crystal; space group; system; experiment; functional; remark; calculated bandgap [eV]
titanium monosilicide; #65; (100) surface plane, slab thickness = 5.5 Å; bulk TiSi (Pnma): band gap 0 eV (metallic, no gap); DFT-LDA; -; 0.00
AlBN2; #156; (11-20) surface plane, slab thickness = 8.6 Å; -; DFT-LDA; -; 2.68
hafnium nitride iodide; #166; freestanding sheet, 2L; -; DFT-LDA; -; 0.84
SrCaPb2Ti4O12; I4/mmm; -; -; B3LYP; -; 3.64
4H-silicon carbide; -; (10-10) surface plane, H-terminated 10.7 Å slab; bulk SiC (4H polytype, P63mc): band gap 3.26 eV; DFT (PBEsol); -; 2.45
cubic boron arsenide; -; (110) surface plane, slab thickness = 21.9 Å; BAs (cubic, F-43m): band gap 2.1 eV (single crystal, (110) face, approximate, interior of cleaved surface, p-type, possible tip-induced band bending, scanning tunnelling spectroscopy); DFT (PBEsol); -; 0.19
silver; #166; -; Ag (Fm-3m): band gap 0 eV (a metal, no gap); WC+SOC; -; 0.00
ZrTa5C6; #12; (100) surface plane, slab thickness = 14.4 Å; -; r2SCAN meta-GGA; -; 0.00
InScAl2O6; #8; -; -; HSEsol; -; 5.15
ZrTi3O8; Cmmm; (010) surface, 9.8 Å film; -; HSE06 hybrid DFT; -; 3.13
ordered Si0.75Ge0.25O2; #1; -; -; DFT (PBEsol); -; 4.93
wurtzite indium antimonide; -; -; InSb (cubic, F-43m): band gap 0.18 eV (300 K); r2SCAN meta-GGA; doubtful: the gap is so narrow that the bands may be crossed or inverted; 0.14
ordered SrSe0.5S0.5; #123; (110) surface plane, slab thickness = 15.5 Å; -; HSE06@PBE; -; 3.39
alpha-SnS; Pnma; (010) surface, 6.0 Å film; bulk SnS (orthorhombic, Pnma): band gap 1.08 eV (single crystal, 300 K, indirect, optical absorption); DFT-LDA; doubtful; 0.70
ordered PbSe0.6Te0.4; #12; (100) surface plane, slab thickness = 12.9 Å; -; revPBE; -; 0.69
HfNbCP; #123; -; -; DFT (PBEsol); -; 0.00
2H-WSSe; P63mc; -; WSSe (P3m1): optical gap 1.9 eV (film, 1 layer, 0 K, photoluminescence); r2SCAN+D3(BJ); -; 1.05
Sn2Si6GeC7; #44; -; -; DFT (PBEsol); -; 0.00
calcium chloride; #166; freestanding sheet, layer count 1; bulk CaCl2 (Pnnm): band gap 10.5 eV (single crystal, XPS and quantum yield); DFT-LDA; -; 5.58
zircon-type gadolinium vanadate; -; -; -; PBE+U; -; 3.13
SnGe3Si8; #1; -; -; DFT (PBEsol); -; 0.36
Sn3SiGe4; P-43m; -; -; r2SCAN+SOC; doubtful: so small a gap may close between the k-points; 0.05
CaPbTe2; -; (11-20)-oriented slab, ~9 Å slab cut parallel to the {110} planes of the cubic parent structure; -; HSE06@PBE; -; 1.97
Ga3As2Sb; #44; -; -; DFT (PBEsol); doubtful: the gap is so narrow that the bands may be crossed or inverted; 0.06
ordered Cd0.5Zn0.5Se; #156; -; Cd0.5Zn0.5Se (alloy, F-43m): band gap 2.1 eV (experimental value quoted from Adachi's 2009 compilation); DFT (PBE); -; 0.76
cubic barium chloride; -; (111) surface plane, slab thickness = 4.3 Å; -; DFT (PBE); -; 5.02
brezinaite (Cr3S4); #12; (001) surface plane, slab thickness = 16.2 Å; -; DFT (PBEsol); -; 0.00
platinum disulfide; #164; freestanding sheet, layer count 1; PtS2 (1T layered, P-3m1): band gap 1.03 eV (few layers, film, 3.8 nm, 77 K, STS); rSCAN; -; 2.01
Cs2PtCl5F; #107; -; -; HSEsol; -; 3.43
HfGeSi4N8; #82; -; -; HSE06 hybrid DFT; -; 3.86
SiGe; P3m1; (11-20) surface, 7.9 Å film, hydrogen-capped; Si0.5Ge0.5 (alloy, amorphous): optical gap 1.43 eV (film, hydrogenated a-Si,Ge:H, about 50 at.% Ge, magnetron sputtered, Tauc plot); HSE06 hybrid DFT; -; 1.87
wurtzite ZnO; P63mc; (10-10) surface, 8.5 Å film; bulk ZnO (wurtzite, P63mc): band gap 3.2 eV; DFT (PBE); -; 1.06